Computed values

We ran r2SCAN50 on InGa7Te3Se5 in P3m1 (+1.5% biaxial strain in the (0001) plane) and found that its calculated E_g (direct) is 2.984 eV. We ran DFT (LDA) on Ag2GeS2Te in Cmc21 and found that its calculated E_g (direct) is 0.296 eV. When C8H6Se2 in P21/c (at 1.5 GPa) is calculated with r2SCAN+rVV10, the calculated E_g (direct) is 2.546 eV. When SiO2 in P1 (+2% uniaxial strain along [100]) is calculated with DFT-r2SCAN, the calculated E_g (direct) is 6.487 eV. Measurements on unstrained SiO2 (P42/mnm) find an optical gap of 8.75 eV (single crystal, 290 K, optical absorption threshold).